formula, symmetry, system, functional, remark, result, measured
trigonal CaCd5P4, "P-3m1, No. 164", -, PET-OMat-S (machine-learned potential), -, V/N 22.4 Å³/atom, -
Ag2PbBr4, C2/m, +1.5% biaxial strain in the (010) plane, DFT (PBEsol), -, calculated energy band gap 2.31 eV, -
cubic CaPdCu4, "F-43m, No. 216", on the lattice of CaPdAg4, DFT (PBEsol), -, frequency of the lowest Γ-point optical mode (negative values denote imaginary frequencies) -53.48 cm^-1, -
CrCdInF6, P312, -, r2SCAN meta-GGA, -, net spin moment 0.33 μB/atom, -
TiRuSi, P-62m, -, r2SCAN meta-GGA, -, N(E) within ~0.2 eV of EF 0.571 states/eV per atom, -
trigonal Ta2WSiC4, "P3m1, No. 156", +0.8% biaxial strain in the (0001) plane, DFT (PBEsol), without LO-TO splitting, ω_max(Γ) 717 cm^-1, -
rhombohedral YTa3Al8, "R3m, No. 160", -, DFT (PBEsol), -, frequency of the lowest Γ-point optical mode (negative values denote imaginary frequencies) 92.56 cm^-1; phonon-limited in-plane resistivity ρab at room temperature 54.55 μΩ-cm; phonon-limited resistivity along the c axis at room temperature 60.75 μΩ-cm; electron-phonon interaction constant lambda 0.590; mean free path le of conduction electrons at room temperature 4.645 nm, -
hexagonal BaRh3B2, "P6/mmm, No. 191", -1% biaxial strain in the (0001) plane, SevenNet-0 (machine-learned potential), -, frequency of the lowest Γ-point optical mode (negative values denote imaginary frequencies) 65.44 cm^-1, -
trigonal Pb2MgS3, "P-3m1, No. 164", -, GLLB-SC, -, calculated energy band gap 1.20 eV, -
orthorhombic Mg2Rh3In, "Cmmm, No. 65", -, DFT (PBEsol), -, V/N 15.2 Å³/atom, -
monoclinic CaGa2O4, "P21/m, No. 11", -, DFT (PBEsol), doubtful, directional harmonic mean hole mass ⟨1/mh*⟩⁻¹ 1.473 mₑ, -
Sr2PbO4-type Cd2SnO4, -, -, HSE06 hybrid DFT, -, unit cell dimension a 5.568 Å; cell parameter along the b axis 9.969 Å; c 3.194 Å; calculated density 7.634 g/cm³; ⟨dNN⟩ 2.123 Å; avg. distance from Sn to its 6 NNs 2.082 Å, "a = 5.546, b = 9.888, c = 3.193 Å (diffraction, on the paper's own axes)"